According to HISS+SOC, monoclinic SrGe<sub>5</sub>Te<sub>6</sub> [C2/m] has a theoretical band gap of 1.18 eV. According to WC, rhombohedral Ba<sub>3</sub>Lu<sub>4</sub>O<sub>9</sub> [R3] (biaxially strained by +1.2% in the (10-10) plane) has a theoretical minimum direct band gap of 3.345 eV. In the lab, unstrained Ba3Lu4O9 (R3) shows a band gap of 5.64 eV (powder, diffuse reflectance). At the GGA-PBEsol level, rhombohedral Cd<sub>4</sub>BeTe<sub>5</sub> [R3m] (uniaxial strain ε = -1% along [0001]) shows an atomic volume of 31.6 A^3/atom. According to r²SCAN, monoclinic Ca<sub>5</sub>P<sub>8</sub> [C2/m] has a total (electronic + ionic) dielectric constant of 15.7.